We ran DFT-r2SCAN on Cd2As3P (space group C2) and found that its highest zone-centre vibration of the computed cell is 363.6 cm⁻¹ and its energy of mixing from CdAs2 and CdP2 in the I4122 structure is 11.75 meV/atom.

When ordered Ba₀.₅Sr₀.₅Zr₀.₅Ti₀.₅O₃ (space group Pm) is calculated with MACE-MPA-0 (machine-learned potential), the highest zone-centre vibration of the computed cell is 749.9 cm⁻¹.

We ran DFT-r2SCAN on ilmenite CoO₃Ti and found that its highest zone-centre vibration of the computed cell is 679.6 cm⁻¹ and its largest spin moment on one atom is 2.530 μB. In the lab, it shows an ordered moment of 3.08 μB (for Co, at 1.5 K, by neutron diffraction, on a powder).

We ran DFT-r2SCAN on ordered Al₀.₅In₀.₅P₀.₂₅As₀.₇₅ (space group Pm) and found that its highest zone-centre vibration of the computed cell is 386.5 cm⁻¹ and its energy of mixing from In4PAs3 and Al4PAs3 in the Pm structure is 10.28 meV/atom.